DFT results

As3 In7 P2 Sb2 (R3m) (-0.75% strain applied along the [1-100] axis) was studied in r²SCAN, where its V/N equals 29.5 Å³ per atom.

Within HSE, Pd4 Pt1 (Fmmm) is found to have a V/N of 14.9 Å³ per atom.

high-temperature Ru2Ge3 (external pressure of 3 GPa) was studied in r²SCAN, where its V/N equals 15.0 Å³ per atom. Measurements on Ru2Ge3 (P-4c2) at ambient pressure find a volume of 14.76 Å³/atom (diffraction).

MnP-type nickel monosilicide (Pnma) (-3% strain applied along the [001] axis) was studied in HSE, where its V/N equals 11.7 Å³ per atom. When unstrained NiSi (Pnma) is measured, the volume is 12.10 Å³/atom (diffraction).

Ge1 La2 Rh1 (Amm2) was studied in GGA-PBEsol, where its V/N equals 24.3 Å³ per atom.

Ca1 Cu2 Sc1 Sn2 (P-3m1) was studied in GGA-PBEsol, where its V/N equals 20.5 Å³ per atom.

hafnium monosulfide (HfS) (I4_1md) was studied in MACE-MPA-0 (machine-learned potential), where its V/N equals 17.3 Å³ per atom.

Rb2TiCl4Br2 (I4/mmm) (+1.6% biaxial strain in the (001) plane) was studied in r2SCAN+rVV10, where its V/N equals 28.6 Å³ per atom.

Within r²SCAN, Ca3 F8 Pb1 (Pm-3m) (biaxial ε_∥ = +0.8%, (001) plane) is found to have a V/N of 14.5 Å³ per atom.

Ba1 Pb1 Se2 (P4/mmm) was studied in DFT-LDA, where its V/N equals 31.0 Å³ per atom.

Within MACE-MPA-0 (machine-learned potential), Al1 B3 P2 Sb2 (P3m1) (remark: doubtful: it relaxed to a cell whose proportions differ from the given one's by over 8%) is found to have a V/N of 16.5 Å³ per atom.

Al2 Nb1 Ti1 (P4/mmm) was studied in OFR2, where its V/N equals 16.1 Å³ per atom.

Within GGA-PBEsol, Ag1 Al6 Mg1 Zn4 (C2/m) is found to have a V/N of 16.0 Å³ per atom.

As1 B2 P1 (P3m1) (superlattice period 3 + 3) was studied in PET-MAD-S 1.6 (machine-learned potential), where its V/N equals 12.7 Å³ per atom.

Ag1 Au1 Ca6 In4 (I4/mmm) was studied in HSEsol, where its V/N equals 26.4 Å³ per atom.

Within GGA-PBEsol, InGa5P5Sb (P3m1) (+2.4% biaxial strain in the (0001) plane) is found to have a V/N of 23.1 Å³ per atom.